DFT results

Compound	Space group	Theory	Remark	Result	experimental value
Sn2ZnN	P63/mmc	LAK	doubtful	density of states N(E) averaged over approximately EF ± 0.2 eV 0.364 states/eV per atom	-
Fe5Co4Ni	No. 83	optPBE-vdW	-	net spin moment 2.08 μ_B/atom	Fe5Co4Ni (alloy, Im-3m): saturation moment per atom = 2.126 μB (300 K, VSM saturation at room temperature)